Calculated properties

compound  space group  case  functional  remark  result  experiment
Ni2NbSi2  I4/mmm, tetragonal  Nb_Ni⁰, supercell of 25 atoms  HSE12s  -  density of states within about 0.4 eV of the Fermi level 0.302 states/eV per atom  -
Sn3Pt2  R-3c, rhombohedral  -  PET-OMat-S (machine-learned potential)  -  volume 23.8 Å³ per atom  Sn3Pt2 (P63/mmc): volume = 21.08 Å³/atom (diffraction)
SnPb2MgSe4  C2/m, monoclinic  -  r2SCAN  -  hole mass (harmonic mean over directions) 0.208 m_e  -
AgAu5Pd2  Pbam, orthorhombic  V_Au⁰ (site 2 of 3), 32-atom simulation cell, with respect to the elemental phases  BEEF-vdW  doubtful: it includes the strain energy of another functional's geometry  formation energy 0.69 eV  -
SnGe3Si  Cm, monoclinic  -  HISS  -  density of states within about 0.4 eV of the Fermi level 0.015 states/eV per atom  -
VTi7C4  R3m, rhombohedral  -  WC  -  density of states within about 0.4 eV of the Fermi level 0.642 states/eV per atom  -
PdPtZr6  I4/mmm, tetragonal  (100) surface plane, 7.0 Å thick film  HSE12s  -  density of states within about 0.2 eV of the Fermi level 1.108 states/eV per atom  -
In4Rh5Mn  P4/mmm, tetragonal  (110) surface plane, 6.7 Å thick film  HSE06  -  theoretical band gap 0.00 eV  -
GaCo3Ge2  P6/mmm, hexagonal  -  PBEsol  -  density of states within about 0.4 eV of the Fermi level 0.890 states/eV per atom; spin polarisation near the Fermi level -26.18 %; largest spin moment on one atom 0.206 μB  -
GeBiTe3  P21/m  sheet, 1 layer  r2SCAN+rVV10  -  cleavage energy 0.38 J/m²  -
GaKPo2  I4/mcm, tetragonal  (101) surface plane, 8.2 Å thick film  HSE06  -  theoretical band gap 1.70 eV  -
FeMoBaP2  I-4m2, tetragonal  -  mTASK  -  density of states within about 0.2 eV of the Fermi level 0.318 states/eV per atom; spin polarisation near the Fermi level -31.77 %; largest spin moment on one atom 2.722 μB  -
ScAsTe  P4/nmm  (100) surface, 9.7 Å film  LDA  -  density of states within about 0.2 eV of the Fermi level 0.477 states/eV per atom  -
wolframite-type gallium orthotantalate  P2/c, monoclinic  C_O (next to 2 Ga and 1 Ta), 6.25% C-doped  HSE06  -  theoretical widest gap near the Fermi level 3.236 eV; theoretical gap between filled and empty levels 3.236 eV  undoped GaTaO4 (P2/c): band gap = 4.61 eV (powder, diffuse reflectance)
La6SbBi3As2  C2, monoclinic  -  PBEsol  -  density 7.349 g/cm³; mean distance to the nearest neighbour 3.140 Å; lattice constant a 7.825 Å; lattice constant b 13.60 Å; lattice constant c 7.824 Å; β of the conventional cell 110.0 °  -
GaCsH4  Pnma, orthorhombic  -  HISS+SOC  -  theoretical band gap 6.61 eV  -